Tl2Ga2S3Se [Pm, No. 6]
functional: HSE06@PBE
calculated bandgap energy: 1.66 eV

TiZr2HfSi4 [Pmm2, No. 25]
functional: DFT (PBE)
DOS within ~0.2 eV of E_F: 0.452 states/eV per atom

In4TeSeS2 [P3m1, No. 156]
functional: PBE+D3(BJ)
calculated bandgap energy: 0.23 eV

ordered Ge0.125Si0.875 [P-43m, No. 215], -2% uniaxial deformation along [111]
functional: MACE-MPA-0 (machine-learned potential)
E_strain: 4.125 meV per atom
uniaxial stress (+ tensile, − compressive): -3.166 GPa

Co6Pd [P-3m1, No. 164]
functional: PET-OMat-S (machine-learned potential)
heat of formation: 0.05 eV/atom

ordered Hf0.5Zr0.5O2 [R-3m, No. 166], under 1.5 GPa
functional: HSE06@PBE
calculated smallest direct gap: 5.573 eV

CuPt-ordered In0.5Ga0.5As [R3m, No. 160]
functional: DFT (r2SCAN)
V/N: 25.6 Å³ per atom

GeSiCSn [R3m, No. 160]
functional: rev-vdW-DF2
heat of formation: 0.20 eV/atom

Al3GaN4 [Pm-3m], +2.25% biaxial strain in the (001) plane
functional: MACE-MPA-0+D3(BJ) (machine-learned potential)
E_strain: 10.32 meV per atom
mean biaxial stress (tension positive): 8.100 GPa

Ba2ZrSnO6 [Fm-3m]
functional: DFT (r2SCAN)
unit cell dimension a: 8.337 angstrom
calculated density: 6.655 g/cm3
nearest-neighbor distance averaged over all atoms: 2.250 angstrom

WVC [Pna21, No. 33]
functional: DFT (PBEsol)
DOS within ~0.4 eV of E_F: 0.522 states/eV per atom

W4PtSi7 [Amm2, No. 38], under 4 GPa
functional: DFT (r2SCAN)
DOS within ~0.4 eV of E_F: 0.400 states/eV per atom

Hg2BiBr [R-3m, No. 166]
functional: DFT (PBE)
V/N: 31.3 Å³ per atom

CaMnSO2 [P4/mmm, No. 123]
functional: DFT-LDA
unit cell dimension a: 3.704 angstrom
lattice constant c: 4.634 angstrom
calculated density: 4.156 g/cm3
nearest-neighbor distance averaged over all atoms: 2.098 angstrom
shortest Mn nearest-neighbour distance: 1.852 angstrom
maximum first-shell bond length around manganese: 1.852 angstrom

Ba2TaRuO6 [P4/mmm, No. 123], -2% uniaxial deformation along [100]
functional: DFT (r2SCAN)
DOS within ~0.2 eV of E_F: 0.194 states/eV per atom
spin polarization near the Fermi level: -77.81 %
largest on-site spin moment: 0.809 Bohr magnetons
E_strain: 5.283 meV per atom
uniaxial stress (+ tensile, − compressive): -5.952 GPa

InGaZnO4 [R3m, No. 160], -1.5% (0001) biaxial strain
functional: DFT (PBE)
out-of-plane strain ε_⊥ for the (0001) orientation: 1.393 %

ordered In0.5Ga0.5P [P3m1, No. 156], shear strain of +1.8% between the [1-100] and [11-20] directions
functional: PET-OMat-S (machine-learned potential)
remark: without LO-TO splitting
highest phonon wavenumber at q = 0 (without LO–TO splitting): 340 1/cm
expt.: unstrained In0.5Ga0.5P (alloy, F-43m): highest zone-centre phonon 372 cm⁻¹ (infrared transmission)

CoNiSi4 [P4/mmm, No. 123]
functional: DFT (PBEsol)
remark: doubtful: it includes the strain energy of another functional's geometry
heat of formation: -0.55 eV/atom

B2 OsSi
functional: DFT (PBEsol)
heat of formation: -0.42 eV/atom
expt.: OsSi (P213): formation enthalpy -0.338 eV/atom (298 K)

Co2Cu [I4/mcm, No. 140]
functional: PET-OMat-S (machine-learned potential)
remark: without LO-TO splitting
highest phonon wavenumber at q = 0 (without LO–TO splitting): 398 1/cm

ordered PtGe0.5Si0.5 [P21/m, No. 11], (010) plane strained biaxially by +3%, remaining dimensions unchanged
functional: SevenNet-0 (machine-learned potential)
E_strain: 25.40 meV per atom
mean biaxial stress (tension positive): 7.899 GPa

GaIn4As5 [Cm]
functional: PET-OMAD-S (machine-learned potential)
Debye temperature derived from elastic moduli: 239.4 K

CaC2-II [C2/c, No. 15]
functional: DFT-LDA
remark: doubtful: it includes the strain energy of another functional's geometry
structural energy difference relative to the R-3m form: -52.35 meV per atom

Y2SSe2 [P-6m2, No. 187], +2% (0001) biaxial strain
functional: HSE06@PBE
calculated bandgap energy: 1.89 eV